{"compound": "zirconium titanium palladium telluride (Zr2TiPdTe8)", "system": "ultrathin sheet", "method": "HSE06 hybrid DFT", "computed widest gap near the Fermi level [eV]": 0.214, "computed gap between filled and empty levels [eV]": 0.214}
{"compound": "tetragonal vanadium cobalt antimonide (V4Co5Sb5)", "space_group": "#82", "method": "r²SCAN+rVV10", "computed widest gap near the Fermi level [eV]": 0.874, "computed gap between filled and empty levels [eV]": 0.874}
{"compound": "trigonal calcium bismuth selenide (Ca2Bi2Se5)", "space_group": "#164", "system": "arsenic-for-selenium substitution (As_Se) (next to 3 Bi), x_As = 5%", "method": "SCAN0", "remark": "doubtful", "computed widest gap near the Fermi level [eV]": 0.991, "net spin moment of the cell [μB]": 0.500, "largest spin moment on one atom [μB]": 0.118}
{"compound": "monoclinic In2Al5P2As5", "space_group": "#8", "system": "neutral indium self-interstitial (In_i), 42 atoms/cell", "method": "HSE06 hybrid DFT", "computed widest gap near the Fermi level [eV]": 0.928, "computed gap between filled and empty levels [eV]": 0.000}
{"compound": "trigonal sodium strontium gallium fluoride (NaSrGaF6)", "space_group": "#149", "method": "DFT-LDA", "computed widest gap near the Fermi level [eV]": 5.932, "computed gap between filled and empty levels [eV]": 5.932}
{"compound": "rhombohedral MgTe (magnesium telluride)", "space_group": "#166", "expt.": "MgTe (zincblende, F-43m): band gap 3.4 eV (direct, low temperature)", "method": "DFT-LDA", "computed widest gap near the Fermi level [eV]": 1.968, "computed gap between filled and empty levels [eV]": 1.968}
{"compound": "triclinic Cs2Hg3Ge2S8", "space_group": "#2", "method": "evGW@r²SCAN", "computed widest gap near the Fermi level [eV]": 3.754, "computed gap between filled and empty levels [eV]": 3.754}
{"compound": "rhombohedral francium chromium selenide (FrCrSe2)", "space_group": "#160", "system": "arsenic-for-selenium substitution (As_Se) (site 1 of 2), substituted fraction x = 1/14", "method": "HSE06 hybrid DFT", "remark": "doubtful", "computed widest gap near the Fermi level [eV]": 0.663, "computed gap between filled and empty levels [eV]": 0.663}
{"compound": "triclinic iron aluminum silicide (Fe3Al2Si3)", "space_group": "#2", "system": "carbon-for-silicon substitution (C_Si) (7-fold site), x_C = 8.33%", "expt.": "undoped Fe3Al2Si3 (P-1): band gap 0.18 eV (polycrystal, Arrhenius plot of resistivity)", "method": "EV93", "computed widest gap near the Fermi level [eV]": 0.271, "computed gap between filled and empty levels [eV]": 0.271}
{"compound": "monoclinic PdSe6Cl2", "space_group": "#14", "method": "PBE0-1/3", "computed widest gap near the Fermi level [eV]": 3.155, "computed gap between filled and empty levels [eV]": 3.155}
{"compound": "rhombohedral TaTe2H", "space_group": "#160", "system": "neutral hydrogen vacancy (V_H), 28 atoms/cell", "method": "rVV10", "remark": "doubtful: the moment doesn't fit the electron count, so bands are partly filled on this k-mesh", "computed widest gap near the Fermi level [eV]": 0.458, "computed gap between filled and empty levels [eV]": 0.000}
{"compound": "monoclinic wolframite scandium orthoniobate", "expt.": "band gap 4.8 eV (monoclinic wolframite-type, powder, UV-vis diffuse reflectance)", "method": "HISS", "computed widest gap near the Fermi level [eV]": 5.968, "computed gap between filled and empty levels [eV]": 5.968}
{"compound": "Cs2AuBr7", "space_group": "I4/mmm", "system": "neutral Br vacancy (next to 1 Br), 30-atom cell", "method": "DFT (PBEsol)", "computed widest gap near the Fermi level [eV]": 0.709, "computed gap between filled and empty levels [eV]": 0.000}
{"compound": "monoclinic CsFeI4 (caesium tetraiodoferrate(III))", "space_group": "#14", "system": "selenium-for-iodine substitution (Se_I) (site 4 of 4), substituted fraction x = 1/16", "method": "HSE06 hybrid DFT", "remark": "not the ground state", "computed widest gap near the Fermi level [eV]": 0.998, "computed gap between filled and empty levels [eV]": 0.998, "net spin moment of the cell [μB]": 19, "largest spin moment on one atom [μB]": 3.846}
{"compound": "triclinic KHSeO3 (potassium biselenite)", "space_group": "#2", "system": "nitrogen-for-oxygen substitution (N_O) (next to 1 H and 1 Se), substituted fraction x = 1/12", "method": "HSE06 hybrid DFT", "computed widest gap near the Fermi level [eV]": 2.893, "computed gap between filled and empty levels [eV]": 2.553, "net spin moment of the cell [μB]": 1, "largest spin moment on one atom [μB]": 0.600}
{"compound": "monoclinic H2MnPCO6", "space_group": "#12", "system": "platinum-for-manganese substitution (Pt_Mn), substituted fraction x = 1/4", "method": "r²SCAN-L", "computed widest gap near the Fermi level [eV]": 1.145, "computed gap between filled and empty levels [eV]": 1.145}